| compound | space group | case | theory | average volume per atom [Å^3/atom] | measured |
|---|---|---|---|---|---|
| CdAlSbS | Pca21 | - | r2SCAN+rVV10 | 26.7 | - |
| CdZn2O3 | Cc | - | DFT-r2SCAN | 13.1 | - |
| HfNiGa | P-62m | - | DFT-r2SCAN | 15.1 | - |
| Ca7MgF16 | F-43m | no spin | PBE0 | 13.4 | - |
| Ag24SbP7Se32 | Cm | - | HSEsol | 24.1 | - |
| Cu<sub>2</sub>AlBO<sub>4</sub> | I-4, no. 82 | - | DFT-r2SCAN | 9.4 | - |
| K<sub>24</sub>Ag<sub>7</sub>FeF<sub>48</sub> | P-1, no. 2 | - | DFT-r2SCAN | 16.4 | - |
| Ir<sub>2</sub>Ge<sub>3</sub> | R-3c, no. 167 | - | DFT-r2SCAN | 18.0 | - |
| Mg<sub>23</sub>Zn<sub>8</sub>SnS<sub>32</sub> | P-42m, no. 111 | - | r2SCANh | 22.1 | - |
| LaSnO | P4/nmm, no. 129 | - | DFT-r2SCAN | 24.4 | - |
| AgInSe<sub>2</sub> | R-3m, no. 166 | - | DFT-r2SCAN | 22.6 | AgInSe2 (I-42d): volume = 27.00 Å³/atom (diffraction) |
| NdMnIrSi<sub>2</sub> | P4/nmm, no. 129 | - | DFT-r2SCAN | 18.0 | - |
| CaTe | Pm-3m | - | r2SCAN+rVV10 | 29.6 | CaTe (Fm-3m): volume = 31.93 Å³/atom (diffraction) |
| HfZrO | P2<sub>1</sub>/c, no. 14 | - | DFT-r2SCAN | 15.5 | - |
| In<sub>8</sub>Al<sub>23</sub>BP<sub>32</sub> | P-42m, no. 111 | - | r2SCANh | 21.3 | - |
| Mn3CoP4 | Pm | - | DFT-r2SCAN | 12.1 | - |